## AgScSiSe4 (I-4)
PET-OMAD-S (machine-learned potential) results
Hill shear modulus: 10.44 GPa
E_Hill: 28.47 GPa
C11: 45.53 GPa
C12: 34.90 GPa
C13: 27.30 GPa
C33: 43.57 GPa

## orthorhombic BeMg2SeTe2 (Imm2)
DFT-PBEsol results
median photon energy hν for optical transitions: 5.098 eV

## Bi2RuFeO6 (C2/m)
DFT-HSE06 results
maximum local spin moment: 4.109 μ_B

## VFe6Ni7 (P4/mmm)
PET-OMat-S (machine-learned potential) results
C44: 120.9 GPa
Poisson's ratio νH in the Hill approximation: 0.292
longitudinal sound speed in the polycrystalline material: 5.824 km/s
vt (polycrystal): 3.157 km/s
Debye temperature from elastic constants: 467.5 K

## rhombohedral Sc4Co2NiZn (R-3m)
mBEEF results
DOS within ~0.2 eV of EF: 0.684 states/eV per atom

## C8H6BrN3O2 (P-1), -1.2% biaxial strain in the (001) plane
r²SCAN+D3(BJ) results
volume per atom: 10.5 A^3/atom
observed: unstrained C8H6BrN3O2 (P-1): volume = 11.27 Å³/atom (298 K, diffraction)

## cubic MgAu2In (Fm-3m)
DFT-HSE06 results
formation enthalpy: -0.41 eV/atom

## Ge3Se2S (Amm2)
r²SCAN+rVV10 results
d_max from Se to its first coordination shell: 2.756 Å

## Ni5Si (Cmmm), +0.8% biaxial strain in the (001) plane
DFT-PBEsol results
calculated bandgap: 0.00 eV

## monoclinic TiPtAg2 (P21/m)
HSE12s results
calculated bandgap: 0.00 eV

## monoclinic Ca2WSeO8 (P2/c), ε_[100] = +0.75%, uniaxial
DFT-r2SCAN results
volume per atom: 12.8 A^3/atom

## monoclinic Cr3PtAu4 (P2/m), ε_[100] = -1.2%, uniaxial
DFT-PBEsol results
magnetic moment: 0.00 μB/atom

## Cs2H2Te (C2/c), -1% biaxial strain in the (010) plane
DD-r²SCANH results
calculated bandgap: 4.62 eV

## tetragonal CoPd4 (I4/m), nonmagnetic calculation
WC results
DOS within ~0.4 eV of EF: 2.019 states/eV per atom

## B1 gallium(III) nitride, -1.5% equibiaxial strain in (110)
DFT (LDA) results
strain energy: 7.917 meV atom⁻¹
average in-plane stress (σxx + σyy)/2 (tensile > 0): -9.045 GPa

## orthorhombic NiCu2 (Cmcm)
DFT-HSE06 results
incompressibility: 153 GPa

## scheelite-type CaMoO4 (I41/a), +2% biaxial strain in the (001) plane
DFT (LDA) results
volume per atom: 12.5 A^3/atom
observed: unstrained CaMoO4 (I41/a): volume = 12.98 Å³/atom (diffraction)

## Ba3Co2O6 (I4/mmm)
DFT-PBEsol results
remark: doubtful: two programs disagree under PBEsol
DOS within ~0.4 eV of EF: 0.647 states/eV per atom

## rhombohedral ordered Ba3Mo0.5W0.5O6 (R-3), -2% equibiaxial strain in (10-10)
DFT-PBEsol results
remark: doubtful
average electron effective mass: 1.57 m_0

## Ba3SnO5 (P-43m)
DFT-HSE06 results
formation enthalpy: -2.37 eV/atom

## hexagonal Co3Cu (P63/mmc)
AM05 results
magnetic moment: 1.29 μB/atom

## hexagonal Rb2NaBi (P63/mmc), with the lattice vectors of K2NaBi
DFT (LDA) results
C33: 45.59 GPa
C44: 7.79 GPa
Poisson's ratio νH in the Hill approximation: 0.290
longitudinal sound speed in the polycrystalline material: 2.755 km/s
vt (polycrystal): 1.498 km/s
Debye temperature from elastic constants: 150.5 K

## double perovskite strontium aluminum tantalate, +1.5% equibiaxial strain in (110)
HSE06+BSE results
electron–hole binding energy of the lowest direct excitonic state: 0.671 eV
optical reflectance for 589 nm light: 13.87 %
refractive index at a wavelength of 589 nm: 2.187

## trigonal ordered GaTe0.5S0.5 (P-3m1), ε_[1-100] = -0.8%, uniaxial
HSE06+D3 results
volume per atom: 26.3 A^3/atom

## monoclinic Co2Pt2NiAl (C2/m), under uniaxial strain of +3% in the [001] direction, other dimensions fixed
PET-OMat-S (machine-learned potential) results
strain energy: 9.865 meV atom⁻¹
stress along the uniaxial loading direction (positive for tension): 7.773 GPa

## KCN5O2 (Cc), -1.5% biaxial strain in the (001) plane, other dimensions held
DFT-PBEsol results
remark: doubtful
average electron effective mass: 5.34 m_0

## monoclinic CrAsSe4 (C2/m), ↑↑↓
rev-vdW-DF2 results
maximum local spin moment: 2.328 μ_B
relative energy (ferromagnetic start = 0): 90.46 meV per Cr atom
DOS within ~0.4 eV of EF: 0.609 states/eV per atom
degree of spin polarisation around EF: 7.51 %

## orthorhombic Co3Rh3Pt2 (Pmm2)
DFT-PBEsol results
calculated density: 13.97 g/cc
avg. NN distance rNN: 2.612 Å
a-axis lattice constant: 4.252 Å
b lattice parameter: 5.315 Å
unit-cell edge length c: 4.606 Å
average distance from the Rh site to its 12 nearest neighbors: 2.642 Å

## trigonal InSiTe3 (P-31m), +3% shear, axes [11-20] and [1-100]
SevenNet-0+D3(BJ) (machine-learned potential) results
strain energy: 0.957 meV atom⁻¹
shearing stress (τ): 0.342 GPa

## Ga8P7As (Fmm2)
DFT-HSE06 results
remark: doubtful: it includes the strain energy of another functional's geometry
formation enthalpy: -0.50 eV/atom

## hexagonal Y3PdIn5 (P-62m), under uniaxial strain of +1.5% in the [1-100] direction, other dimensions fixed
DFT-r2SCAN results
DOS within ~0.2 eV of EF: 0.301 states/eV per atom
strain energy: 2.084 meV atom⁻¹
stress along the uniaxial loading direction (positive for tension): 1.831 GPa

## ZnWO4 (P2/c), at 5 GPa
DFT-PBEsol results
volume per atom: 10.6 A^3/atom
observed: ZnWO4 (P2/c) at ambient pressure: volume = 11.07 Å³/atom (293 K, diffraction)